Simulation summary

AgTeO3 [P21/c] by r²SCAN => magnetic moment 0.00 μB/atom
Li₂AgAs (110) [Cmcm, orthorhombic] by r2SCAN+rVV10 => surface energy γ 0.59 J/m2
CaPt2Ga2 [I4/mmm], (103) surface by r²SCAN => surface energy γ 1.07 J/m2
CuZnAl2GeSi2BN8 [P2], Fe on Al's site by derived from HSE06, and from the study of a defect (r2SCAN, against HSE06's band edges) => absolute energy offset of the iron acceptor level from the closer of the valence and conduction band edges 1.42 eV
Sc₂₉S₃₅ [R3̄, rhombohedral] by r²SCAN => magnetic moment 0.00 μB/atom
KNb₄O₄N [P4/mmm, tetragonal] by r²SCAN => bulk modulus B 117 GPa
NaNbN2 [Pna21] by r²SCAN => volume per atom 15.5 Å3/atom
BeSnAsP (010) [I2₁2₁2₁, orthorhombic], slab: large by the study of adsorption in HSE06 (starting from r2SCAN+rVV10's structures) => CO adsorption energy (HSE06) -0.96 eV
CsAg₂VSeS₃ [P1, triclinic] by r2SCAN+rVV10 => modulus of rigidity 11 GPa, Young's modulus 29 GPa
ZrVSi [P4/nmm, tetragonal] by PBEsol => magnetic moment 0.00 μB/atom
WNi3 [I4/mmm] by r²SCAN => bulk modulus B 274 GPa
Pd₃Al₅ [R3̄m, rhombohedral] by r²SCAN => volume per atom 16.4 Å3/atom
MnFe₃GeTe₂ [P6₃/mmc, hexagonal] by r²SCAN => E_form -0.09 eV atom⁻¹
BaYAc₂SbTe₃ [P4/mmm, tetragonal] by r2SCAN+rVV10 => volume per atom 36.6 Å3/atom
manganese(II) selenate [R3̄, rhombohedral] by r2SCAN+U+rVV10 => modulus of rigidity 28 GPa, Young's modulus 72 GPa
CsSr3Nb8O16 [P-1] by r²SCAN => modulus of rigidity 54 GPa, Young's modulus 143 GPa
BiSi₃Te₆ [C2/m, monoclinic] by HSE06 => calculated E_gap 1.39 eV
Sc2Cr3O12 [R-3] by r2SCAN+rVV10 => modulus of rigidity 13 GPa, Young's modulus 32 GPa
TlBa₂AgTe₃ [Cmce, orthorhombic] by r2SCAN+rVV10 => modulus of rigidity 13.7 GPa, Young's modulus 36 GPa
MgTi₃₆SnSi₁₆N₁₈ [P6̄m2, hexagonal] by r²SCAN => theoretical density 4.77 g/cm^3, energy relative to competing phases 78 meV/atom, cohesive energy Ec 5.93 eV atom⁻¹, DOS at the Fermi level 0.35 per eV per atom
Li₂MgTi₃O₈ [P2₁3, cubic] by r²SCAN => theoretical density 3.52 g/cm^3, energy relative to competing phases 0 meV/atom, cohesive energy Ec 6.08 eV atom⁻¹
keatite (SiO2) [P43212] by HSE06 => calculated min. direct gap 7.61 eV [observed: SiO2 (P42/mnm): optical gap = 8.75 eV (single crystal, 290 K, optical absorption threshold)]
Ca₆Ga₂As₂Se₅ [R3̄m, rhombohedral] by r2SCAN+rVV10 => volume per atom 24.7 Å3/atom
ordered Sn₀.₁₂₅Ge₀.₈₇₅ [P4̄3m, cubic] by r²SCAN => magnetic moment 0.00 μB/atom